We ran r2SCAN on paraelectric lithium tantalate (under biaxial strain of +4.5% in the (0001) plane, other dimensions fixed) and found that its hole effective mass (harmonic mean over directions) is 2.305 mₑ and its mean biaxial stress (tension positive) is 12.98 GPa.
When hexagonal Be5Zr (#191) is calculated with PET-MAD-S 1.6 (machine-learned potential), the cell volume per atom is 10.4 Å^3/atom.
When CuPt-ordered Ga2PAs is calculated with LDA, the cell volume per atom is 20.9 Å^3/atom.
We ran PBE on monoclinic In4S5Se (#5) and found that its a-axis length is 11.65 Å, its lattice parameter b is 6.691 Å, its cell length c is 7.204 Å, its density is 4.955 g/cm^3, its average distance from each atom to its closest neighbor is 2.595 Å and its interaxial angle β in the conventional cell is 123.5 degrees.
When a sheet of SnS2 (tin(IV) sulfide) is calculated with HSEsol, the calculated band gap is 2.42 eV.
We ran PBEsol on cubic zirconium dioxide and found that its electron effective mass is 0.78 mₑ.
We ran PBE on cubic PtGe (platinum monogermanide) (#216) (remark: without LO-TO splitting) and found that its top zone-centre optical mode is 221 1/cm.
We ran PET-MAD-S 1.6+D3(BJ) (machine-learned potential) on BeZnSeTe (Pmm2) (+3.6% biaxial strain in the (100) plane) and found that its cell volume per atom is 24.5 Å^3/atom.
When trigonal CdZnS2 (#156) (under biaxial strain of -2.4% in the (0001) plane) is calculated with PBE, the a-axis length is 3.906 Å, the cell length c is 6.727 Å, the density is 4.520 g/cm^3, the average distance from each atom to its closest neighbor is 2.391 Å, the minimum distance from Zn to its nearest neighbors is 2.341 Å and the first-shell Zn bond distance (max.) is 2.383 Å.
When ilmenite-type manganese metagermanate (-1.2% [0001] uniaxial strain) is calculated with LDA, the largest atomic spin magnetic moment is 4.332 Bohr magnetons. Experimentally, MnGeO3 (R-3) has an ordered moment of 4.6 μB (for Mn, at 4.2 K, by neutron diffraction, on a powder).
When HfZrO4 (P-4m2) (+3.6% biaxial strain in the (001) plane) is calculated with MACE-MPA-0+D3(BJ) (machine-learned potential) (remark: without LO-TO splitting), the top zone-centre optical mode is 611 1/cm.
When cubic CsBaI3 (#221) is calculated with PBE (remark: doubtful), the hole effective mass (harmonic mean over directions) is 1.621 mₑ.